DFT results

As measured, MoN (P63mc) at ambient pressure has a volume of 10.01 Å³/atom (diffraction). According to PET-MAD-S 1.6 (machine-learned potential), δ-MoN [P63mc] (at 5 GPa) has a V/N of 10 Å3/atom.
According to DFT-PBEsol, Ta₂RuPt [Cmmm] has a V/N of 16 Å3/atom.
According to GFN1-xTB (tight binding), InGaP₂ [P3m1] (-4.5% biaxial strain in the (0001) plane) has a V/N of 23 Å3/atom.
According to DFT-r2SCAN, Pb₂CdSnTe₄ [Imm2] has a V/N of 33 Å3/atom.
According to DFT-r2SCAN, Zr₂SiC [P6₃/mmc] has a V/N of 16 Å3/atom.
According to DFT-r2SCAN, In₃Al₂B₃P₈ [P222] (+2% biaxial strain in the (010) plane) has a V/N of 19 Å3/atom.
According to PET-OMAD-S (machine-learned potential), Cu₅AuAg₂In₆Sn₂ [Fmm2] (-1.2% biaxial strain in the (010) plane) has a V/N of 19 Å3/atom.
In the lab, C4H6N4O4 (R-3) at ambient pressure shows a volume of 9.41 Å³/atom (293 K, diffraction). At the SCAN+rVV10 level, C₄H₆N₄O₄ [R3̄] (at 2 GPa) shows a V/N of 8 Å3/atom.
Measurements on unstrained C (R-3m) find a volume of 8.74 Å³/atom (diffraction). At the rev-vdW-DF2 level, 3R graphite (C) (-0.5% uniaxial strain along [11-20]) shows a V/N of 9 Å3/atom.
At the rVV10 level, Kr [Im-3m] shows a V/N of 43 Å3/atom.
According to DFT-r2SCAN, V11Mn [Immm] has a V/N of 13 Å3/atom.
According to PBEsol+D3(BJ), C₈H₆Se₂ [P2₁/c] has a V/N of 11 Å3/atom.
At the DFT-PBEsol level, GeSi₂O₆ [C222] (-1.6% biaxial strain in the (001) plane) shows a V/N of 15 Å3/atom.
Experiment gives As2Te3 (C2/m) a volume of 28.47 Å³/atom (diffraction). At the r2SCAN+D4 level, β-As₂Te₃ [R3̄m] shows a V/N of 28 Å3/atom.
At the HISS level, CoCu₂Al₄ [C2/m] (+2% biaxial strain in the (001) plane) shows a V/N of 13 Å3/atom.
According to PET-OMat-S (machine-learned potential), RhAgPtNiAl₄ [Pmmm] has a V/N of 14 Å3/atom.